Simulation summary

| Compound | Space group | Case | measured | Functional | Remark | Theoretical Eg [eV] |
|---|---|---|---|---|---|---|
| FeOCl | Pmmn | on the r2SCAN+U+rVV10 structure | band gap = 1.9 eV | CAM-B3LYP | - | 5.89 |
| O11 Pr2 Te4 | C2/c | - | - | HSE06+D3 | 4f levels left out | 4.66 |
| I1 S1 Sc1 | Pmmn | geometry optimized at the r²SCAN+rVV10 level | - | r²SCANh | - | 2.61 |
| K1 O3 Ta1 | Pm-3m | - | band gap = 3.6 eV (n-type) | HSE06+D3 | - | 3.64 |
| alpha-BeCl2 | Ibam | - | - | B3LYP | it relaxed far from the starting structure | 7.94 |
| sinoite (Si2ON2) | - | - | - | LAK | - | 5.64 |
| K1 O3 V1 | Pbcm | - | band gap = 3.1 eV (powder, 295 K, diffuse reflectance) | r²SCANh | - | 4.39 |
| K1 Sb1 Se2 | P-1 | geometry optimized at the r²SCAN+rVV10 level | - | LC-ωPBE | - | 6.39 |
| 2H-MoSe2 | P63/mmc | on the r2SCAN+rVV10 structure | band gap = 1.1 eV (indirect) | PBEsol with its own U and V | - | 1.09 |
| Fe1 P1 S3 | C2/m | geometry optimized at the r²SCAN+rVV10 level | - | B3LYP | - | 2.76 |
| B2 Bi2 O7 Zn1 | Pba2 | using the r²SCAN-relaxed structure | B2 Bi2 O7 Zn1 (phase not stated): band gap = 3.03 eV | G0W0@PBE | - | 4.12 |
| B1 Na1 O8 Si3 | P-1 | - | - | RPBE | - | 5.10 |
| orthorhombic perovskite SrZrO3 | Pnma | using the r²SCAN-relaxed structure | - | r²SCAN0 | - | 6.47 |
| chalcopyrite ZnSiP2 | I-42d | - | band gap = 2.07 eV (chalcopyrite, pseudodirect) | hybrid DFT (HSE06) | - | 2.00 |
| Mn3 S12 Sb4 Sm2 | C2/m | using the r²SCAN-relaxed structure | optical gap = 1.5 eV | hybrid DFT (HSE06) | 4f levels left out | 1.70 |
| orthoferrite SmFeO3 | Pnma | on the r2SCAN+U structure | optical gap = 2.06 eV | r²SCAN0 | 4f levels left out | 5.09 |
| Cl3 Er1 | C2/m | - | - | revPBE+D3 | 4f levels left out | 4.72 |
| B1 AgCl | - | using the r²SCAN-relaxed structure | band gap = 3.25 eV (NaCl-type, single crystal, indirect, optical absorption) | r²SCAN0 | - | 3.49 |
| hexagonal La2O2S | P-3m1 | - | - | HSE06+D3 | - | 4.16 |
| Br2 Hg3 Se2 | C2/m | - | band gap = 2.22 eV (direct) | HSEsol | - | 2.29 |
| fayalite (Fe2SiO4) | - | - | - | vdW-DF3-opt2 | - | 0.00 |
| Cd4 I3 P2 | Pbca | geometry optimized at the r²SCAN+rVV10 level | - | G0W0@r²SCAN | - | 2.52 |
| scheelite-type BaWO4 | - | - | - | HSE06+D3 | - | 6.41 |
| Br1 S1 Sb1 | Pnma | - | band gap = 2.22 eV | B3LYP | it relaxed far from the starting structure | 2.74 |